Calculated properties

formula & space group & case & experimental value & method & remark & result \\
\hline
monoclinic CsHS & #11 & - & - & hybrid DFT (HSE06) & - & volume 31.9 Å³/atom \\
LiRh2Ga & Fm-3m & on the lattice of LiRh2Al & - & GAM & without LO-TO splitting & top optical phonon 465 cm-1 \\
CaTiPt2In & I-4m2 & - & - & hybrid DFT (HSE06) & - & volume 20.8 Å³/atom \\
cubic TiIr2In & #225 & - & - & r²SCAN+rVV10 & doubtful: it includes the strain energy of another functional's geometry & energy of formation -0.57 eV/atom \\
triclinic Bi2In2S5O & #1 & -0.75% equibiaxial strain in (010) & - & DFT (PBEsol) & - & static permittivity 38.1 \\
CaNb2O6 & C2/m & on the lattice of CaV2O6 & - & GW (G0W0 from r²SCAN) & - & computed smallest direct gap 6.301 eV \\
monoclinic Sn2PbSi & #5 & cell parameters taken from Sn2GeSi & - & hybrid DFT (HSE06) & doubtful & computed band gap 0.35 eV \\
layered perovskite NaLaTiO4 & - & - & - & DFT (PBEsol) & without LO-TO splitting & top optical phonon 859 cm-1 \\
VW2C2 & Immm & - & - & DFT (r2SCAN) & without LO-TO splitting & top optical phonon 700 cm-1 \\
monoclinic AgF2 & #14 & -0.5% equibiaxial strain in (001) & unstrained AgF2 (Pbca): volume = 13.59 Å³/atom (diffraction) & PET-OMat-S (machine-learned potential) & - & volume 15.9 Å³/atom \\
monoclinic HgMn3S2Te2 & #8 & - & - & DFT (PBEsol) & - & volume 24.4 Å³/atom \\
tetragonal SrTiSb & #139 & +1% equibiaxial strain in (110) & - & DFT (r2SCAN) & without LO-TO splitting & top optical phonon 217 cm-1 \\